Within DFT-HSE06, AgIn5Te8 (P-42m) is found to have a calculated Eg of 1.10 eV. In experiments on it, the band gap is 1.11 eV (optical).
CoSb(PO4)2 (P-1) was studied in r2SCAN+U, where its abs(m_spin) on Co (SOC) equals 2.54 μ_B.
CrTa2F12 (P-1) was studied in r2SCAN+U+rVV10, where its mean Bader charge on chromium atoms equals 1.66 e, its mean Bader charge on tantalum atoms equals 3.28 e and its mean Bader charge on fluorine atoms equals -0.68 e.
CaLa3Cu2 (Pmc21) was studied in DFT-r2SCAN, where its avg. Bader vol. (Ca) equals 16.9 Å³, its avg. Bader vol. (La) equals 28.8 Å³ and its avg. Bader vol. (Cu) equals 33.0 Å³.
Ba5BiI5 (C2/m) was studied in r2SCAN+rVV10, where its average volume per atom equals 45.9 Å³/atom.
CsTl2Sn2Cl7 (Imm2) was studied in r2SCAN+rVV10, where its 5p-projected electron count per Cs site in the occupied bands equals 6.0, its band center ε_5p − E_VBM of occupied Cs states equals -7.76 eV, its 6s-projected electron count per Tl site in the occupied bands equals 1.9, its band center ε_6s − E_VBM of occupied Tl states equals -4.13 eV, its 6p-projected electron count per Tl site in the occupied bands equals 0.8 and its 5s-projected electron count per Sn site in the occupied bands equals 1.8.
Within DFT-r2SCAN, Ni6SiS2 (I4mm) is found to have a total magnetic moment per atom of 0.00 μ_B/atom.
Within DFT-r2SCAN, Zr6PTe2 (P-62m) is found to have a PDOS(EF) of zirconium 4d orbitals per eV per atom of Zr of 1.44, a PDOS(EF) of phosphorus 3p orbitals per eV per atom of P of 0.13, a PDOS(EF) of tellurium 5s orbitals per eV per atom of Te of 0.018 and a PDOS(EF) of tellurium 5p orbitals per eV per atom of Te of 0.13.
C10H5F4MnO2 (P-1) was studied in r2SCAN+rVV10, where its EFG tensor eigenvalue Vzz for Mn equals 6.15 ×10²¹ V/m², its Mn-site field-gradient asymmetry parameter equals 0.19, its absolute value of the nuclear quadrupole coupling constant of manganese equals 49.1 MHz and its highest-frequency Mn NQR line equals 14.6 MHz.
Within DFT-r2SCAN, CsHgAlF6 (Imma) is found to have a linear pressure coefficient of Eg of 28.7 meV/GPa, a calculated band gap volume deformation potential of -1.21 eV, a calculated change in the smallest direct energy gap per unit volumetric strain of -1.21 eV and a modulus of hydrostatic compression of 42.2 GPa.
Within r2SCAN+U+rVV10, CsPbMnCl6 (P1) is found to have an electron effective mass m* of 2.70 m0.
Within DFT-r2SCAN, Ca2Au3Ga5 (Ibam) is found to have an absorption cross section per unit volume of a small sphere in water from 400 to 700 nm of 22 μm²/μm³ and an absorption cross section per unit volume of a small sphere in water from 700 to 1350 nm of 4.5 μm²/μm³.
Within DFT-r2SCAN, Ta2NiRh2 (Cmc21) is found to have a N(EF) including spin-orbit coupling of 0.44 per eV per atom and a cohesive energy per atom with spin-orbit coupling (SOC) of 6.46 eV per atom.
Within r2SCAN+U, PaNpVO6 (P-31c) is found to have a 5f-projected electron count per Np site in the occupied bands of 3.7, a band center ε_5f − E_VBM of occupied Np states of -1.67 eV, a 3d-projected electron count per V site in the occupied bands of 3.1, a band center ε_3d − E_VBM of occupied V states of -2.46 eV, a 2p-projected electron count per O site in the occupied bands of 4.7 and a band center ε_2p − E_VBM of occupied O states of -3.86 eV.
Ca2Rh5ZnAs2 (P4/mbm) was studied in DFT-r2SCAN, where its average volume per atom equals 16.4 Å³/atom.
Ba2ZnSb2 (Ibam) was studied in r2SCAN+rVV10, where its B/G equals 1.85, its longitudinal acoustic velocity equals 3.39 km/s, its transverse sound velocity equals 1.90 km/s, its mean acoustic wave velocity equals 2.12 km/s, its Debye temperature θD equals 192 K and its minimum phonon thermal conductivity equals 0.37 W m-1 K-1.
Hf6RuAl2 (P-62m) was studied in DFT-r2SCAN, where its N(EF) including spin-orbit coupling equals 0.91 per eV per atom and its cohesive energy per atom with spin-orbit coupling (SOC) equals 5.88 eV per atom.
BaAg2F8 (I-4) was studied in r2SCAN with spin–orbit coupling, where its bandgap (r2SCAN, SOC included) equals 2.26 eV.
BaPt3Ga4 (P4/mmm) was studied in DFT-r2SCAN, where its ε″ (interband, 0.5 eV) equals 72, its ε″ (interband, 0.75 eV) equals 48, its ε″ (interband, 1 eV) equals 29, its ε″ (interband, 1.25 eV) equals 28, its ε″ (interband, 1.5 eV) equals 21 and its ε″ (interband, 2 eV) equals 14.
Within r2SCAN+rVV10, CsMgScS3 (Cmcm) is found to have an electron effective mass m* of 1.10 m0.
Within r2SCAN+rVV10, MnGa2Te3S (P1) is found to have a B/G of 1.86, a longitudinal acoustic velocity of 3.47 km/s, a transverse sound velocity of 1.94 km/s, a mean acoustic wave velocity of 2.16 km/s, a Debye temperature θD of 210 K and a minimum phonon thermal conductivity of 0.44 W m-1 K-1.
Ti10Sn6Si (P-31m) was studied in DFT-r2SCAN, where its EFG tensor eigenvalue Vzz for Sn equals 11.3 ×10²¹ V/m², its Sn-site field-gradient asymmetry parameter equals 0.88, its EFG tensor eigenvalue Vzz for Si equals -1.11 ×10²¹ V/m² and its Si-site field-gradient asymmetry parameter equals 0.00.
Within DFT-r2SCAN, Ba3Rh3In (Cmcm) is found to have an average interband contribution to Im(ε) in the 800–2500 nm range of 24.
Ca2IrZnN (P4/mmm) was studied in DFT-r2SCAN, where its calculated Eg equals 0.00 eV.
Within r2SCAN+rVV10, KBi2Cl8 (Cmmm) is found to have an absolute value of the nuclear quadrupole coupling constant of bismuth of 64.1 MHz and a highest-frequency Bi NQR line of 10.7 MHz.
Within DFT-r2SCAN, Sr2Cu4Al5 (Fmmm) is found to have a real part of the relative permittivity at 633 nm of -6.5 and an imaginary permittivity ε″ at 633 nm of 20.
Yb8Si11 (Imm2) was studied in DFT-r2SCAN, where its G-modulus equals 51.3 GPa, its Young's modulus of elasticity equals 122 GPa, its Poisson ratio equals 0.19, its density equals 7.25 g/cm^3, its modulus of hydrostatic compression equals 66.3 GPa and its elastic anisotropy index Aᵁ equals 0.22.
Y3Ir2Si2 (Cmcm) was studied in DFT-r2SCAN, where its elastic constant C11 equals 234 GPa, its elastic constant C12 equals 82.1 GPa, its elastic constant C13 equals 103 GPa, its elastic constant C22 equals 193 GPa, its elastic constant C23 equals 81.6 GPa and its elastic constant C33 equals 185 GPa.
Ca7Cu3 (P63mc) was studied in DFT-r2SCAN, where its intraband plasma frequency equals 2.78 eV, its vF,rms equals 3.66 ×10⁵ m/s, its ρλ equals 24.6 ×10⁻¹⁶ Ω m², its lowest plasma frequency ωp equals 2.73 eV, its ħω_p (max) equals 2.89 eV and its resistivity–mean free path product along the best axis equals 23.1 ×10⁻¹⁶ Ω m².
Within r2SCAN with spin–orbit coupling, KPbHF6 (P1) is found to have a bandgap (r2SCAN, SOC included) of 3.90 eV.
Within DFT-r2SCAN, NbFeSi (Pnma) is found to have an EFG tensor eigenvalue Vzz for Nb of -1.77 ×10²¹ V/m², a Nb-site field-gradient asymmetry parameter of 0.37, an absolute value of the nuclear quadrupole coupling constant of niobium of 13.7 MHz, a highest-frequency Nb NQR line of 2.26 MHz, an EFG tensor eigenvalue Vzz for Fe of 0.28 ×10²¹ V/m² and a Fe-site field-gradient asymmetry parameter of 0.63.
PtCuZn3 (C2/c) was studied in DFT-r2SCAN, where its PDOS(EF) of platinum 5d orbitals per eV per atom of Pt equals 0.22, its PDOS(EF) of copper 3d orbitals per eV per atom of Cu equals 0.12 and its PDOS(EF) of zinc 3d orbitals per eV per atom of Zn equals 0.007.